Computed values

When cubic Cs₃Sb is calculated with HSEsol, the V/N is 46 Å³ per atom. We ran DFT (PBE) on cubic Laves phase NdIr₂ and found that its V/N is 19 Å³ per atom. When NdIr2 (Fd-3m) is measured, the volume is 18.33 Å³/atom (diffraction). When Zr₂ZnH₂ (space group I4/mmm) is calculated with DFT (r2SCAN), the V/N is 13 Å³ per atom. We ran r2SCAN+rVV10 on Tl2ZrSe3 (space group P21/m) and found that its V/N is 28 Å³ per atom. When Si₃B₃N₇ (space group R3) is calculated with DFT (r2SCAN), the V/N is 8 Å³ per atom. When Y₂GeIBr (space group P3m1) is calculated with r2SCAN+rVV10, the V/N is 31 Å³ per atom. When Sr₂FeCuP₂F₂ (space group Pccm) is calculated with DFT (r2SCAN), the V/N is 17 Å³ per atom. When LiYSe₂ (space group R3̄m) is calculated with r2SCAN+rVV10, the V/N is 23 Å³ per atom. We ran DFT (r2SCAN) on MoAs₂P₂ (space group C2/c) and found that its V/N is 18 Å³ per atom. We ran HSE06+D3 on Cu₂ZrCl₆ (space group P3̄1m) and found that its V/N is 21 Å³ per atom. We ran r2SCAN+U on FeGa₂O₄ (space group P2₁/m) and found that its V/N is 13 Å³ per atom. We ran DFT (r2SCAN) on rutile-type PdF₂ and found that its V/N is 14 Å³ per atom. When it is measured, the volume is 13.64 Å³/atom (diffraction). We ran DFT (r2SCAN) on Ca2Y2BeN4 (space group I4/mmm) and found that its V/N is 14 Å³ per atom. We ran r2SCAN+rVV10 on PbYCl₅ (space group P2₁/c) and found that its V/N is 27 Å³ per atom. We ran r2SCAN+U on cubic BaVO₃ and found that its V/N is 12 Å³ per atom. When CsYS₄ (space group P4/nbm) is calculated with r2SCAN+rVV10, the V/N is 25 Å³ per atom.